* BaSrLaO3 (C2/c): PBEsol volume per atom 17.8 Å³/atom
* monoclinic CdGa4P4S (Cm, #8): SevenNet-l3i5+D3(BJ) (machine-learned potential) volume per atom 21.0 Å³/atom
* orthorhombic ordered Ba0.25Sr0.75Se0.25Te0.75 (Amm2, #38): PET-OMAD-S (machine-learned potential) volume per atom 35.8 Å³/atom
* orthorhombic NaCa3Bi2H (Immm, #71): PET-OMat-S (machine-learned potential) volume per atom 27.2 Å³/atom
* orthorhombic Pt3AgCu4 (Pmm2, #25): r2SCAN volume per atom 13.8 Å³/atom
* orthorhombic ZrTi2N4 (Cmcm, #63): r2SCAN volume per atom 10.4 Å³/atom
* CaMgLaAg (P4mm): PET-MAD-S 1.6 (machine-learned potential) volume per atom 28.8 Å³/atom
* orthorhombic Zr3SnN (Cmcm, #63): PBEsol volume per atom 17.9 Å³/atom
* rhombohedral RbKSrCr2O8 (R3m, #160): PET-OMAD-S (machine-learned potential) volume per atom 15.3 Å³/atom
* monoclinic Ca4AgPd3Zn2 (C2, #5): PET-OMat-S (machine-learned potential) volume per atom 22.4 Å³/atom
* In2MnMoO6 (R3): r2SCAN volume per atom 12.1 Å³/atom
* BaNi2Si (R-3m): r2SCAN+rVV10 volume per atom 19.4 Å³/atom
* tetragonal Ti3InAl2 (P4/mmm, #123): PET-OMat-S (machine-learned potential) volume per atom 17.2 Å³/atom
* monoclinic BaO6Br2 (C2/c, #15): MACE-MPA-0 (machine-learned potential) volume per atom 19.6 Å³/atom [experiment: volume = 17.99 Å³/atom (diffraction)]
* monoclinic HfZrTiS3Se3 (Cm, #8): HSE06+D3 volume per atom 23.2 Å³/atom
* monoclinic Y2CuAl3 (Cm, #8): r2SCAN volume per atom 20.3 Å³/atom
* orthorhombic RbLiCdS2 (F222, #22): PET-MAD-S 1.6 (machine-learned potential) volume per atom 24.4 Å³/atom
* monoclinic MgZnHg4Se6 (Cm, #8): PET-OMat-S+D3(BJ) (machine-learned potential) volume per atom 27.6 Å³/atom
* monoclinic InGaSe3 (C2/m, #12): r2SCAN+D3(BJ) volume per atom 26.5 Å³/atom
* triclinic Y2Mg3SiGe (P-1, #2): PBEsol volume per atom 21.8 Å³/atom
* In2Ga2Al2P3N3 (Pmm2): PET-OMat-S (machine-learned potential) volume per atom 17.1 Å³/atom
* monoclinic Li4ScIn3Te8 (C2/m, #12): HSE06 volume per atom 26.7 Å³/atom
* tetragonal LaYPo2 (P4/mmm, #123): HISS volume per atom 34.0 Å³/atom
* monoclinic InGa2Te2Se (Cm, #8): r2SCAN+D3(BJ) volume per atom 30.6 Å³/atom
* Bi4STeSe4 (Cm): rev-vdW-DF2 volume per atom 29.6 Å³/atom
* YZr3 (P63/mmc): PET-OMat-S (machine-learned potential) volume per atom 25.1 Å³/atom
* tetragonal Ba2LiAgCu2As4 (P-4m2, #115): HSE03 volume per atom 21.3 Å³/atom
* Ti8ZnSb2 (C2/m): MACE-MPA-0 (machine-learned potential) volume per atom 17.6 Å³/atom
* monoclinic SrScCuTe3 (P21/m, #11): HSE06 volume per atom 29.0 Å³/atom
* rhombohedral NiAg2Al5 (R3m, #160): PET-OMat-S (machine-learned potential) volume per atom 15.8 Å³/atom
* trigonal Ag5Cu4 (P-3m1, #164): PBEsol volume per atom 14.5 Å³/atom
* CaV2B6 (Immm): MACE-MPA-0 (machine-learned potential) volume per atom 9.7 Å³/atom